Computed values

[PET-MAD-S 1.6 (machine-learned potential)] CsYHgSe3 (Cmcm): cell volume per atom = 32.1 Å³/atom [measured: volume 30.65 Å³/atom (153 K, diffraction)]
[SevenNet-l3i5 (machine-learned potential)] K₃SO₂ (P3, No. 143) (remark: doubtful: the cell and its end members may not have kept one structure): formation energy referenced to the P6̄2m phases of KS and KO = -34.71 meV/atom
[rVV10] MgGe2Br6 (P-3m1), neutral Ge vacancy, 36-atom cell: mean outward relaxation of the nearest neighbours around the defect = -0.038 angstrom, maximum host-atom displacement = 0.333 angstrom
[DFT-PBE] GdLi (Pm-3m): mean Fermi velocity ⟨vF⟩ = 2.672 10⁵ m/s, maximum site-projected spin moment = 7.225 μ_B
[DFT-PBEsol] InGaAlN₃ (P3m1, No. 156), mercury dopant on an aluminum site (site 1 of 2), substitution level 1/6: a-axis lattice constant = 3.296 angstrom, c lattice constant = 16.16 angstrom, mean distance between the dopant and its 4 nearest neighbours = 2.268 angstrom, change in cell volume per atom = 2.513 %
[DFT-PBE] (0001)-oriented Lu surface (P6₃/mmc, No. 194), 5.5 Å thick: electronic density of states near the Fermi level (within about 0.2 eV) = 2.747 states/eV per atom
[DFT-PBEsol] MoPt₂Si₃ (Pmc2₁, No. 26), germanium dopant on a silicon site (next to 2 Mo, 4 Pt and 2 Si), substitution level 1/12: substitution energy E_sub = 0.60 eV
[DFT (LDA)] LaIrSi₃ (I4mm, No. 107), aluminum dopant on a silicon site (5-fold site), x_Al = 16.7%: electronic density of states near the Fermi level (within about 0.4 eV) = 0.315 states/eV per atom
[AM05] L12 VPt₃, titanium dopant on a vanadium site, x_Ti = 25%: electronic density of states near the Fermi level (within about 0.4 eV) = 0.984 states/eV per atom, spin polarization ratio near the Fermi energy = 62.40 %, total spin magnetic moment of the cell = 3.962 μ_B, maximum site-projected spin moment = 1.341 μ_B
[DFT-PBE] (101)-oriented Mo₂Co surface (I4/mcm, No. 140), 3.7 Å thick: calculated VBM–CBM gap = 0.00 eV
[rVV10] ordered In₀.₇₅Ga₀.₂₅Se (Cm, No. 8), neutral selenium vacancy (site 1 of 4), biaxially strained by +1% in the (101̄0) plane, cell of 32 atoms: calculated electronic gap between occupied and empty levels = 0.093 eV
[DFT-PBE] SrPd₂As₂ (P4/nmm, No. 129), neutral palladium vacancy (5-fold site), 30-atom supercell, elemental reference states: defect formation energy = 1.26 eV
[DFT (LDA)] (112̄0)-oriented NaSnP surface (P6₃mc, No. 186), 7.7 Å thick: ionization energy = 3.90 eV
[SevenNet-l3i5 (machine-learned potential)] ordered In₀.₅Al₀.₅P₀.₅Sb₀.₅ (R3m, No. 160), tin dopant on a phosphorus site, substitution level 1/7: substitution energy E_sub = 0.81 eV
[DFT-PBE] ordered Ga₀.₂Al₀.₈As₀.₂Sb₀.₈ (P1, No. 1) (remark: doubtful: it relaxed to a cell whose proportions differ from the given one's by over 8%): bulk modulus B0 = 51 GPa
[DFT-PBE] TaSiC2 (P63mc), Al substituting for Si, 1 in 8: a-axis lattice constant = 3.253 angstrom, c lattice constant = 10.98 angstrom, mean distance between the dopant and its 4 nearest neighbours = 2.042 angstrom, change in cell volume per atom = 0.834 %